ordered Hf₀.₂Zr₀.₈N in R3̄m, No. 166, neutral missing Zr atom (site 1 of 2), 30-atom supercell by rev-vdW-DF2 -> density of states within about 0.4 eV of the Fermi level 0.272 states/eV per atom
Ga₂AlN₃ in P3m1, No. 156, Si incorporated on the Ga sublattice (site 2 of 2), 1-in-8 replacement by r2SCAN (remark: doubtful: it includes the strain energy of another functional's geometry) -> substitution energy 0.68 eV
CoNiCu(112̄0) slab in P3m1, No. 156, 6.2 Å thin film by PBEsol -> density of states within about 0.2 eV of the Fermi level 1.144 states/eV per atom, spin polarisation near the Fermi level -69.94 %, largest spin moment on one atom 1.849 μB
In2GaAl3P3As3 in Cm, (010) surface, 18.2 Å film by PBEsol+D3(BJ) -> ionization potential 5.25 eV
beta-Si₃N₄(0001) slab, 4.4 Å thin film by HSE06 -> theoretical band gap 2.51 eV [lab value: bulk Si3N4 (amorphous): band gap 5.0 eV (stoichiometric)]
Sc₂Nb₂Al₃GaSb₄ in Cm, No. 8 by PBEsol -> density 6.546 g/cm³, mean distance to the nearest neighbour 2.812 Å, lattice constant a 7.878 Å, lattice constant b 7.963 Å, lattice constant c 7.645 Å, β of the conventional cell 104.9 °
In₂AlGaAsSb₃ in Amm2, No. 38 by PBE (remark: doubtful: it includes the strain energy of another functional's geometry) -> formation energy -0.14 eV/atom
Cs₂SBr₃I₃ in R3m, No. 160 by PBEsol (remark: doubtful) -> static dielectric constant 12.6
AgNO₃ in R3c, No. 161, Cd incorporated on the Ag sublattice, 12.5% Cd doping by r2SCAN (remark: doubtful: the moment doesn't fit the electron count, so bands are partly filled on this k-mesh) -> net spin moment of the cell 0.778 μB, largest spin moment on one atom 0.055 μB
ZrPtS₂Te₂ in Pm, No. 6, sheet, 2 ML by rev-vdW-DF2 (remark: doubtful) -> work function 4.57 eV
CoNi₂(0001) slab in P3̄m1, No. 164, 18.0 Å thin film by vdW-DF -> density of states within about 0.2 eV of the Fermi level 1.234 states/eV per atom, spin polarisation near the Fermi level -75.01 %, largest spin moment on one atom 1.700 μB
NbSiC₂ in P3m1, No. 156 by PBE -> lattice constant a 3.218 Å, lattice constant c 11.01 Å
AgAlTe₂ in R3̄m, No. 166 by r2SCAN -> density of states within about 0.4 eV of the Fermi level 0.255 states/eV per atom
ordered Mg₀.₅Zn₀.₅O in R3̄m, No. 166 by SevenNet-l3i5 (machine-learned potential) -> volume 9.9 Å³/atom
GaP in P3m1, No. 156, Ru incorporated on the Ga sublattice, 1-in-18 replacement by PBE0 (remark: doubtful) -> net spin moment of the cell 1 μB
BaS₂ in Cmmm, No. 65 by HSE06@PBE -> theoretical band gap 2.18 eV [lab value: BaS2 (C2/c): optical gap 2.7 eV (give or take 0.1, taken as an indirect gap, at room temperature, from a Tauc plot of transmittance, on a polycrystalline film)]
VS2 in P-3m1, sheet, 2 layers by PBE+D3(BJ) -> cleavage energy 0.64 J/m2
LaYV2O8 in I-4m2, (100) surface, 7.3 Å film by PBE -> theoretical smallest direct gap 3.296 eV
cuprostibite (Cu₂Sb), (001) slab, 18.5 Å thin film by PET-OMat-S (machine-learned potential) -> surface energy 0.56 J/m2
L11 CuNi(112̄0) slab, 8.7 Å thin film by PBEsol -> density of states within about 0.2 eV of the Fermi level 1.169 states/eV per atom
MgZr₂O₅ in Cmcm, No. 63 by PBEsol -> volume 13.4 Å³/atom
CoPt, (11-20) film, ≈8-Å-thick layer, film plane {110} in the underlying cubic frame by LDA -> magnetic moment 1.12 μB/atom
HfZrN₂Cl₂ in R3m, No. 160, sheet, 1 ML by PET-MAD-S 1.6+D3(BJ) (machine-learned potential) -> cleavage energy 0.24 J/m2
Hf3TiO8 in Fmm2, Zr substituting for Hf (4-fold site), 1 in 6 by r2SCAN -> theoretical widest gap near the Fermi level 3.794 eV, theoretical gap between filled and empty levels 3.794 eV